crystal & symmetry & case & measured & method & remark & calculated band gap [eV] \\
\hline
CsKPb2I6 & #123 & - & - & HSE06 & - & 1.86 \\
Ge4PbC3 & #156 & - & - & PBE & - & 0.00 \\
KLaZr2O6 & I-42m & +2.4% biaxial strain in the (001) plane & - & r2SCAN & - & 3.95 \\
Re2S3Se & #156 & - & - & rev-vdW-DF2 & - & 0.00 \\
Ir3Co & #65 & +2.25% biaxial strain in the (001) plane, other dimensions held & - & PBEsol & - & 0.00 \\
alpha-quartz GeO2 & #154 & +2.4% biaxial strain in the (0001) plane, other dimensions held & unstrained GeO2 (hexagonal, quartz type, P3121): band gap 6.6 eV & HSE06@PBE & - & 4.93 \\
L10 PdZn & - & +2% uniaxial strain along [100] & - & PBE & - & 0.00 \\
Y2Si3O9 & #193 & on the lattice of La2Si3O9 & - & HSE06@PBE & - & 6.13 \\
ZrSiO4 & Pmma & on the lattice of TiSiO4 & unstrained ZrSiO4 (I41/amd): band gap 7.1 eV (estimate from synchrotron-excited luminescence spectra) & PBE & - & 4.46 \\
GeSc2Te4 & - & free-standing 2D crystal, +1.6% uniaxial strain along a shortest lattice vector & - & HSE06 & - & 1.34 \\
B3PAsSb & #8 & - & - & HSE06 & - & 1.27 \\
W7Co & #229 & - & - & PBE & - & 0.00 \\
Ge2SSe & - & free-standing 2D crystal, -1% biaxial strain in its plane & - & HSE06@PBE & doubtful: the step to a band edge, which was taken from another method's bands, may not hold here & 1.21 \\
GaTaTe4 & #10 & on the lattice of GaVTe4 & - & r2SCAN+D3(BJ) & - & 0.00 \\
GeSiN2O & #8 & +3% biaxial strain in the (001) plane, other dimensions held & - & PBE & - & 3.42 \\
Sr2LaTaO6 & #25 & at 2 GPa & - & HSE06@PBE & - & 3.91 \\